First-principles data

crystal & symmetry & case & expt. & functional & volume per atom [Å3/atom] \\
\hline
2H-cuprous aluminate & No. 194 & uniaxially strained by -1.5% along [1$\bar{1}$00] & unstrained CuAlO2 (P63/mmc): volume = 9.99 Å³/atom (diffraction) & LDA & 9.6 \\
MgCd2ZnSe4 & P3m1 & - & - & PBEsol & 26.2 \\
TaPt$_{2}$S$_{3}$Se$_{3}$ & No. 156 & uniaxially strained by -2.4% along [1$\bar{1}$00] & - & HSE06+D3(BJ) & 18.9 \\
HfPtGe & No. 189 & - & - & rev-vdW-DF2 & 17.1 \\
L12-ordered NiPt$_{3}$ & - & - & - & LDA & 13.7 \\
PdPt$_{3}$Al$_{8}$ & No. 221 & - & - & PBEsol & 17.0 \\
MgHgS2 & I-42d & - & - & TPSS & 24.9 \\
Ti2PdN & R-3m & - & - & r2SCAN+rVV10 & 12.6 \\
ZrNi$_{6}$Si$_{4}$ & No. 187 & - & - & r2SCAN & 12.0 \\
Zn$_{3}$Al & No. 166 & - & - & MACE-MPA-0 (machine-learned potential) & 15.6 \\
RhSn$_{2}$ & No. 140 & (001) in-plane biaxial strain of +2% & unstrained RhSn2 (I4/mcm): volume = 19.25 Å³/atom (diffraction) & r2SCAN & 20.2 \\
anatase (titania) & - & - & volume = 11.36 Å³/atom (diffraction) & r2SCAN & 11.5 \\